Calculated properties

Within r²SCAN, Ba2Sr2Ti2Se5S3 [P1, No. 1] is found to have a highest Γ-point phonon frequency of the simulation cell of 458.5 cm⁻¹ and an excess enthalpy over a mechanical mixture of P21/m BaSrTiS4 and P21/m BaSrTiSe4 of -0.242 meV per atom.

yttrium orthotantalate (YTaO4) [I41/amd, No. 141] was studied in GGA-PBEsol, where its VRH shear modulus G equals 42.56 GPa, its Young's modulus (Voigt–Reuss–Hill average) equals 115.7 GPa, its second-order elastic constant C11 equals 242.3 GPa, its second-order elastic constant C12 equals 73.20 GPa and its second-order elastic constant C13 equals 85.22 GPa. When YTaO4 (P2/c) is measured, the Young's modulus is 182 GPa (film, nanoindentation).

Ag4Al3 [Immm, No. 71] was studied in EAM (force field) (remark: doubtful: it relaxed to a cell whose proportions differ from the given one's by over 8%), where its mean atomic volume equals 16.7 Å3/atom.

Ti2TaRe3 [P3m1] was studied in GGA-PBEsol, where its second-order elastic constant C33 equals 379.6 GPa, its second-order elastic constant C44 equals 112.2 GPa, its ħω_p (directional average) equals 4.889 eV, its unscreened plasma energy in the basal plane equals 4.940 eV, its ħω_p,c equals 4.786 eV and its (ρλ)_avg over directions equals 10.53 10⁻¹⁶ Ω m².

Within HISS, FeCo2NiB2 [Fmm2, No. 42] is found to have a density of electronic states g(E) within roughly 0.4 eV on either side of the Fermi level of 0.173 states/eV per atom, a DOS spin polarization near EF of 15.43 % and a largest local spin magnetic moment μ_spin of 3.021 μ_B.

Within r²SCAN, GaBAs2 [R3m, No. 160] (at 5 GPa) is found to have a unit cell dimension a of 3.631 Å, a unit cell dimension c of 18.16 Å, a ρ of 5.533 g/cm³, a mean NN distance of 2.149 Å, a distance from boron to the closest atom in its first coordination shell of 2.045 Å and a longest B–neighbour distance in the first coordination sphere of 2.190 Å.

Sr2Ru2NiIrAs4 [C222, No. 21] (ε_biax = -1.2% in the (010) plane) was studied in HISS, where its density of electronic states g(E) within roughly 0.2 eV on either side of the Fermi level equals 0.274 states/eV per atom, its strain energy per atom equals 3.743 meV per atom and its mean in-plane stress σ∥ (positive = tensile) equals -2.660 GPa.

TiTa2C3 [C2/m, No. 12] was studied in HSE12, where its mean atomic volume equals 10.6 Å3/atom.

Within GGA-PBEsol, Zn3InGaS6 [R3m, No. 160] is found to have a bulk modulus B of 70 GPa.

Y3LuB4 [Cm, No. 8] (ε_biax = -0.8% in the (001) plane) was studied in r²SCAN (remark: without LO-TO splitting), where its maximum zone-center phonon frequency (no LO-TO splitting) equals 965 cm⁻¹.

LiCd2GaTe4 [I-42m, No. 121] (at 1.5 GPa) was studied in PET-OMat-S+D3(BJ) (machine-learned potential), where its mean atomic volume equals 30.6 Å3/atom.

Within PET-OMAD-S (machine-learned potential), PbSi5 [C2/m, No. 12] (ε_biax = -1.2% in the (001) plane) is found to have a softest optical mode frequency at q = 0 (negative if unstable) of 39.96 cm⁻¹.